{"compound": "B₂Ca₃Pd₇", "space_group": "R3̄m, No. 166", "method": "r²SCAN, for the best-conducting or the mean polarisation", "energy of the lowest plasmon for the best-conducting or the mean polarisation [eV]": 9.32}
{"compound": "AsSeI", "space_group": "P21/c", "method": "hybrid DFT (HSE06)", "computed band gap [eV]": 2.05}
{"compound": "As₂S₁₇Zn₁₄", "space_group": "Cm, No. 8", "method": "the Wannier-Mott model (on r²SCAN's masses and permittivity)", "remark": "by the Wannier-Mott model", "computed binding energy of the exciton that the optical gap counts [eV]": 0.39}
{"compound": "SrTm2UO7", "space_group": "Cmcm", "system": "temperature: 300", "method": "Boltzmann equation in r²SCAN", "mean lattice thermal conductivity in r2SCAN at 300 K [W/(m K)]": 2.52, "lattice thermal conductivity in its worst direction at 300 K by the Boltzmann equation in r2SCAN [W/(m K)]": 2.33, "ratio of the best direction's lattice thermal conductivity to the worst's at 300 K by the Boltzmann equation in r2SCAN": 1.15, "mean width of the phonons, as a share of their frequency, in r2SCAN at 300 K [%]": 4.1, "share of the lattice thermal conductivity that is tunnelling between modes at 300 K by the Boltzmann equation in r2SCAN [%]": 19}
{"compound": "ordered Mg₀.₅Cd₀.₅S₂C₂N₂", "space_group": "I4̄, No. 82", "method": "DD-r²SCANH with spin-orbit coupling", "computed band gap [eV]": 6.17}
{"compound": "CsOH", "space_group": "P3m1", "method": "hybrid DFT (HSE06)", "computed least direct gap [eV]": 5.14}
{"compound": "NbO₅V", "space_group": "P4, No. 75", "method": "DFT (r2SCAN)", "volume [Å³ per atom]": 13.3}
{"compound": "zinc-blende BeS", "space_group": "F-43m", "method": "DFT (r2SCAN)", "volume [Å³ per atom]": 14.4}
{"compound": "CsF₅Sn", "space_group": "Cm, No. 8", "method": "DFT (r2SCAN)", "computed band gap [eV]": 4.29}
{"compound": "Ge₃PdPt₂Ti₃", "space_group": "P3m1, No. 156", "system": "temperature: 300", "method": "PET-OMAD, anharmonic (SCPH), on a structure that the potential relaxed and DFT didn't", "lowest static frequency in the superlattice at 300 K by SCPH in a learned potential [cm⁻¹]": 34, "static frequency of the softest mode that doubles the cell at 300 K by SCPH in a learned potential [cm⁻¹]": 34, "static frequency of the lowest optical mode at Γ, if it's polar, at 300 K by SCPH in a learned potential [cm⁻¹]": 63, "anharmonicity σ at 300 K by SCPH in a learned potential": 0.16, "vibrational free energy at 300 K by SCPH in a learned potential [meV per atom]": -12.2, "temperature from which it is stable by SCPH in a learned potential [K]": 0.0}
{"compound": "K2Ca(SO4)2·H2O", "space_group": "P21/m", "method": "DFT (r2SCAN)", "formation energy [eV per atom]": -1.99, "experiment": "formation enthalpy -3172 kJ/mol for K2Ca(SO4)2(H2O), or -2.055 eV/atom (syngenite, 298 K)"}
{"compound": "TlIBr", "space_group": "I-4m2", "method": "r²SCAN+rVV10, for the best-conducting or the mean polarisation", "photon energy at which transitions between bands give an ε2 of 1 for the best-conducting or the mean polarisation [eV]": 4.45, "energy of the lowest plasmon for the best-conducting or the mean polarisation [eV]": 3.45}
{"compound": "Ca2Tl2N", "space_group": "P-3m1", "method": "r²SCAN+rVV10", "magnetic moment [μB per atom]": 0.00}
{"compound": "MoSe2O7", "space_group": "C2", "method": "r²SCAN+rVV10", "volume [Å³ per atom]": 14.9}
{"compound": "VO2(ClO2)", "space_group": "Cc", "method": "r²SCAN+rVV10", "lowest optical vibration [cm⁻¹]": 92, "highest vibration at Γ, with the longitudinal shift [cm⁻¹]": 1021, "total width of the hyperbolic ranges [cm⁻¹]": 517, "lowest polar vibration [cm⁻¹]": 248}
{"compound": "lithium hydride (LiH)", "space_group": "P6₃/mmc, No. 194", "system": "temperature: 600, doping: 20", "method": "r²SCAN with spin-orbit coupling", "conductivity mass with 10²⁰ electrons per cm³ at 600 K [mₑ]": 0.61, "peak power factor with electrons at 600 K for 10 fs [μW/(cm K²)]": 31.5, "peak power factor with electrons at 600 K for 10 fs along the best axis [μW/(cm K²)]": 36.7, "conductivity mass with 10²⁰ holes per cm³ at 600 K [mₑ]": 1.27, "peak power factor with holes at 600 K for 10 fs [μW/(cm K²)]": 70.7, "peak power factor with holes at 600 K for 10 fs along the best axis [μW/(cm K²)]": 107.3}
{"compound": "wurtzite BeO", "space_group": "P63mc", "method": "DFT (PBEsol)", "rise of pressure for each kelvin at fixed volume and 300 K by PBEsol [MPa/K]": 3.04, "absolute value of the mean linear thermal expansion at 300 K by PBEsol [10⁻⁶/K]": 4.9}
{"compound": "S₅Sb₂Zr", "space_group": "C2/m, No. 12", "method": "r²SCAN+rVV10", "formation energy [eV per atom]": -0.81}
{"compound": "MgHg4", "space_group": "Im-3m", "method": "DFT (PBEsol)", "volume [Å³ per atom]": 26.7}
{"compound": "AgC4N3", "space_group": "Ima2", "method": "DFT (r2SCAN)", "volume [Å³ per atom]": 16.0}
{"compound": "LiSiZn", "space_group": "P6̄m2, No. 187", "method": "r²SCAN+rVV10", "volume [Å³ per atom]": 15.1}
{"compound": "cubic cesium antimonide", "method": "r²SCAN+rVV10", "hole mass in the heaviest direction [mₑ]": 0.96, "holes' distance to the next band at their edge [eV]": 0.00, "electrons' least distance to the next band, among the states near their edge [eV]": 0.00, "holes' least distance to the next band, among the states near their edge [eV]": 0.00, "distance from the electrons' edge to the other spin's [eV]": 0.00, "distance from the holes' edge to the other spin's [eV]": 0.00}
{"compound": "o-silicon diphosphide", "space_group": "Pnma, No. 62", "method": "hybrid DFT (HSE06)", "computed least direct gap [eV]": 2.10, "experiment": "smallest direct gap 2.26 eV (orthorhombic layered, polarisation-resolved reflectance contrast)"}
{"compound": "NiAs-type magnesium telluride", "method": "hybrid DFT (HSE06)", "computed band gap [eV]": 1.50, "experiment": "MgTe (phase not stated): band gap 3.49 eV"}
{"compound": "titanium(III) oxyfluoride (TiOF)", "space_group": "P4/mmm, No. 123", "method": "r²SCAN+U", "volume [Å³ per atom]": 11.2}
{"compound": "AlLiMoSi", "space_group": "I4̄m2, No. 119", "method": "DFT (r2SCAN)", "magnetic moment [μB per atom]": 0.00}
{"compound": "AgLuS₃Zn", "space_group": "R3m, No. 160", "method": "hybrid DFT (HSE06)", "computed least direct gap [eV]": 2.72}
{"compound": "AuNaS", "space_group": "Cmcm, No. 63", "method": "DD-r²SCANH with spin-orbit coupling", "excess of the least direct gap over the band gap by DD-r2SCANH [eV]": 0.29}
{"compound": "sodium magnesium phosphate (NaMgPO₄)", "space_group": "P2₁, No. 4", "method": "r²SCAN+rVV10", "remark": "without LO-TO splitting", "highest zone-center phonon [cm⁻¹]": 1147}
{"compound": "Cs2YCuBr6", "space_group": "Fm-3m", "method": "hybrid DFT (HSE06)", "computed least direct gap [eV]": 4.38}
{"compound": "Ag₃I₆Sb", "space_group": "R3, No. 146", "method": "hybrid DFT (HSE06)", "computed least direct gap [eV]": 2.78}
{"compound": "AsCaHZn", "space_group": "R3̄m, No. 166", "method": "DFT (r2SCAN)", "volume [Å³ per atom]": 17.8}